Simulation summary

LiCdCl3 in R-3m; vdW-DF3-opt2; volume per atom 24.9 Å³/atom
LaTiO2N in I4/mcm; r2SCAN+rVV10; magnetic moment per atom 0.00 μB/atom
CaMoO3 in P-1; r2SCAN+U; volume per atom 13.1 Å³/atom; vs experiment: CaMoO3 (Pnma): volume = 11.84 Å³/atom (diffraction)
MgAlZrN3 in R3m; DFT-r2SCAN; magnetic moment per atom 0.00 μB/atom